Formula	Space group	System	Functional	Remark	Result	experiment
TiV₂NbO₈ (titanium vanadium niobium oxide)	Pmmm, No. 47	-	RPBE	-	DOS within ~0.4 eV of EF 0.478 states/eV per atom; spin polarization near the Fermi level 81.83 %; maximum site-projected spin moment 1.094 μB	-
CsCl-type AgZn	-	uniaxial strain ε = +1% along [111]	PET-OMat-S (machine-learned potential)	-	energy difference ΔE with respect to the unstrained lattice 0.640 meV atom⁻¹; applied uniaxial stress (σ > 0 for tension) 1.248 GPa	-
Pb₂FeTaO₆ (lead iron tantalum oxide)	Fm3̄m, No. 225	moments aligned ferromagnetically	DFT-PBEsol	-	maximum site-projected spin moment 0.824 μB	Pb2FeTaO6 (alloy, R3m): ordered moment = 3.08 μB (for Fe, 10 K, neutron powder diffraction)
PbHfS₃ (lead hafnium sulfide)	Pnma, No. 62	uniaxial strain ε = -0.5% along [010]	DFT-PBE	-	longest center-to-vertex distance in the S coordination polyhedron 2.727 angstrom; mean ε_trans 0.182 %	-
Ga4AlP5	Imm2	-1% biaxial strain in the (010) plane	HSE06@PBE	-	computed band gap 2.2 eV	-
alpha-quartz SiO₂	-	(0001) biaxial strain, ε = +2%	DFT-PBEsol	without LO-TO splitting	highest optical phonon frequency at Γ 1147 cm-1	unstrained SiO2 (P3221): highest zone-centre phonon = 1157 cm⁻¹ (1.5 K, infrared reflectivity fit)
Ag₂CuSn intermetallic	P2₁/m, No. 11	-	DFT-PBEsol	-	atomic volume 17 Å³/atom	-
B₃ScAl₂N₆	P31m, No. 157	-	DFT-PBEsol	doubtful	reciprocal of the direction-averaged inverse hole effective mass 2.823 m_0	-
BaCaZr2O6	I-42m	-	DFT-r2SCAN	doubtful	reciprocal of the direction-averaged inverse hole effective mass 1.367 m_0	-
Mn₂BiCl (manganese bismuth chloride)	P3m1, No. 156	at 6 GPa	PBEsol+U	-	maximum site-projected spin moment 4.008 μB	-
ordered NiGe₀.₅Si₀.₅	P2₁, No. 4	-	DFT-PBEsol	-	formation energy from the elements -0.3 eV/atom	-
Sr₂ZrRuO₆ (strontium zirconium ruthenium oxide)	C2/m, No. 12	uniaxial strain ε = -1.5% along [100]	DFT-PBE	-	magnetization M 0.2 μB per atom	-
Hf2S2TeSe	P3m1	+2.4% biaxial strain in the (0001) plane	PBE+D3(BJ)	-	atomic volume 25 Å³/atom	-
ordered Mg₀.₂₅Zn₀.₇₅O	P3m1, No. 156	(0001) biaxial strain, ε = +1%	GW (G0W0@PBE)	-	computed lowest direct band-gap energy E_dir 2.367 eV	Mg0.25Zn0.75O (alloy, wurtzite, P63mc): band gap = 3.8 eV (film, 300 K, optical absorption)
Th2N2BrCl	P21/m	-1.5% biaxial strain in the (001) plane	DFT-r2SCAN	-	unit-cell edge length a 7.245 angstrom; unit cell dimension b 4.033 angstrom; length of lattice vector c 8.273 angstrom; calculated density 8.345 g/cm³; average nearest-neighbor distance 2.630 angstrom; shortest center-to-vertex distance in the Br coordination polyhedron 3.282 angstrom	-
NaLiS2	P63/mmc	-	DFT-PBE	without LO-TO splitting	highest optical phonon frequency at Γ 471 cm-1	-
ZnGaPS	R3m, No. 160	-	DFT (LDA)	-	formation energy from the elements -0.6 eV/atom	-
Pb₂InNbO₆ (lead indium niobium oxide)	Amm2, No. 38	-	DFT-r2SCAN	-	bulk modulus B 96 GPa	-
ZrSn₂S₆ (zirconium tin sulfide)	P3̄m1, No. 164	at 3 GPa	DFT-HSE06	-	computed band gap 1.4 eV	-
Mn₃Co₂Pt₅ intermetallic	P2/m, No. 10	-	SevenNet-l3i5 (machine-learned potential)	-	formation energy from the elements -0.3 eV/atom	-
ZrNb₅ intermetallic	P2/m, No. 10	+1.5% strain along [010], no Poisson relaxation	DFT-PBE	-	DOS within ~0.2 eV of EF 1.531 states/eV per atom; energy difference ΔE with respect to the unstrained lattice 1.751 meV atom⁻¹; applied uniaxial stress (σ > 0 for tension) 2.634 GPa	-
ordered Hf₀.₁₂₅Ti₀.₈₇₅Si	Pm, No. 6	uniaxial strain ε = +1% along [010]	MACE-MPA-0 (machine-learned potential)	-	energy difference ΔE with respect to the unstrained lattice 0.874 meV atom⁻¹; applied uniaxial stress (σ > 0 for tension) 1.872 GPa	-
CaF2-type PtAl₂	-	-	PET-OMAD-S (machine-learned potential)	-	G_Hill 45.34 GPa; modulus of elasticity (Hill average) 122.2 GPa; elastic stiffness coefficient c11 181.5 GPa; elastic stiffness coefficient c12 108.9 GPa; elastic stiffness coefficient c44 52.62 GPa	-
ordered W₀.₅Mo₀.₅Te₂	-	2D form, biaxial strain ε∥ = +1%	DFT-PBEsol	-	electron affinity (EA) 3.8 eV	-